Simulation summary

| crystal | space group | system | functional | remark | result | measured |
|---|---|---|---|---|---|---|
| TaNbC | P3m1 | neutral tantalum monovacancy (V_Ta), 27-atom simulation cell | GGA-PBEsol | - | density of states within about 0.4 eV of the Fermi level 0.467 states/eV per atom | - |
| kesterite-type Cu2ZnSnS4 | - | - | r²SCAN | - | lattice constant a 5.415 Å; lattice constant c 10.82 Å | a = 5.427, c = 10.84 Å (kesterite) |
| In2AlGaSe2Te2 | Pm | - | DFT-LDA | - | volume 28.8 Å³/atom | - |
| TaC | P63mc | neutral C interstitial, 32-atom cell, C-rich | GGA-PBE | doubtful: it includes the strain energy of another functional's geometry | formation energy 2.03 eV | - |
| RuS2 | Pnnm | (001) surface, 19.8 Å film | HSE06@PBE | - | calculated band gap 0.96 eV | bulk RuS2 (Pa-3): band gap = 1.38 eV |
| MnP-type PtSi | - | (0 0 1)-oriented surface, 14.9 Å thick layer | WC | - | work function 4.73 eV | PtSi (Pnma): work function = 4.97 eV |
| SnSi3O8 | Cmmm | neutral oxygen monovacancy (V_O) (next to 1 O, 2 Si and 1 Sn), supercell size: 24 atoms, reference: pure elements | r²SCAN | doubtful: it includes the strain energy of another functional's geometry | formation energy 4.31 eV | - |
| Ga2TeSe | P3m1 | - | RPBE+D3 | - | calculated widest gap near the Fermi level 0.278 eV; calculated gap between filled and empty levels 0.278 eV | GaTe0.5Se0.5 (alloy, monoclinic, C2/m): band gap = 1.8 eV (nanostructure, photoluminescence) |
| Ru2Pt | Immm | - | r²SCAN | - | density of states within about 0.4 eV of the Fermi level 0.854 states/eV per atom | - |
| beta-BaZn2P2 | - | (1 0 0)-oriented surface, 4.0 Å thick layer | GGA-PBEsol | - | ionization energy 3.44 eV | BaZn2P2 (I4/mmm): ionisation energy = 4.9 eV (powder, photoelectron yield spectroscopy) |
| AlCu | P-6m2 | (11-20) surface, 5.5 Å film | PET-MAD-S 1.6 (machine-learned potential) | - | surface energy 1.34 J/m2 | - |
| KLaTi2O6 | P4/mmm | substitutional chlorine impurity at the oxygen site (Cl_O) (site 3 of 3), x_Cl = 8.33% | r²SCAN | doubtful: the moment doesn't fit the electron count, so bands are partly filled on this k-mesh | net spin moment of the cell 0.751 μB; largest spin moment on one atom 0.202 μB | - |
| FePd | R-3m | (11-20)-oriented surface, 9.5 Å thick layer | DFT-LDA | - | work function 4.45 eV | - |
| WS2 | - | neutral sulfur-on-tungsten antisite defect (S_W) in a sheet, 36-atom simulation cell | HSE | doubtful | calculated widest gap near the Fermi level 0.874 eV | - |
| RuGe2 | Fm-3m | (1 1 1)-oriented surface, 16.9 Å thick layer | GGA-PBEsol | - | mean distance to the nearest neighbour 2.513 Å; distance between the film's outermost nuclei 14.94 Å; shortest distance between two atoms 2.490 Å | - |
| hexagonal CdTe | - | - | MACE-MPA-0 (machine-learned potential) | - | volume 36.9 Å³/atom | CdTe (F-43m): volume = 34.01 Å³/atom (diffraction) |
| Zn2SeTe | P3m1 | (11-20) surface, 6.3 Å film | HSE06@PBE | - | calculated band gap 2.84 eV | bulk ZnSe0.5Te0.5 (alloy, F-43m): band gap = 2.3 eV |
| orpiment (As2S3) | - | freestanding sheet, N = 2 layers | r2SCAN+D3(BJ) | - | calculated smallest direct gap 2.516 eV | bulk As2S3 (phase not stated): smallest direct gap = 2.9 eV (single crystal, optical absorption and reflectivity) |
| AuCuAl4 | I422 | - | GGA-PBEsol | - | lattice constant a 6.157 Å; lattice constant c 5.058 Å; density 6.381 g/cm³; mean distance to the nearest neighbour 2.613 Å; shortest distance between two atoms 2.529 Å | - |
| FeVS2Te2 | Cm | freestanding sheet, 1 monolayer | vdW-DF-C09 | - | density of states within about 0.2 eV of the Fermi level 0.479 states/eV per atom; spin polarisation near the Fermi level -10.76 %; largest spin moment on one atom 0.992 μB | - |
| SiGeC2 | P-4m2 | (1 0 0)-oriented surface, d_slab = 4.7 Å, hydrogen termination | r²SCAN | - | distance between the film's outermost nuclei other than H 3.200 Å; shortest distance between two atoms other than H 1.872 Å | - |
| In6Te2SeS3 | Cm | - | r2SCAN+D4 | - | volume 30.4 Å³/atom | - |
| Ga2Al2PN3 | Fmm2 | (1 1 0)-oriented surface, 7.2 Å thick layer | GGA-PBE | - | ionization energy 4.33 eV | - |
| Pb4SSe2Te | Cm | sheet, 1 layer | HSE06@PBE | doubtful | ionization energy 4.67 eV | - |
| HfZrSiGeO8 | I-4m2 | - | GGA-PBEsol | - | mean electron effective mass 0.74 m_e | - |
| Rb4GeS4 | P-43m | - | GGA-PBEsol | - | lattice constant a 6.561 Å | - |
| cubic Ag2O | - | neutral silver monovacancy (V_Ag), 24-atom simulation cell | GGA-PBE | - | mean outward shift of the defect site's first shell of neighbours -0.131 Å; largest shift of a host atom 0.131 Å | - |
| SrAg2Au3 | Cmmm | - | revPBE | doubtful: it includes the strain energy of another functional's geometry | formation energy -0.40 eV/atom | - |
| CrMoCN | P-6m2 | - | PET-OMat-S (machine-learned potential) | - | bulk modulus 344 GPa | - |
| Mg8LaPr3 | P-4m2 | - | GGA-PBE | - | net magnetic moment 0.64 μB/atom | - |
| HfNbB4 | Immm | - | r²SCAN | doubtful: it includes the strain energy of another functional's geometry | energy of mixing from HfB2 and NbB2 in the P6/mmm structure -10.27 meV/atom | - |
| PdNiSi2 | P21 | (1 0 0)-oriented surface, 4.5 Å thick layer | GGA-PBEsol | - | mean distance to the nearest neighbour 2.373 Å; distance between the film's outermost nuclei 2.631 Å; shortest distance between two atoms 2.324 Å | - |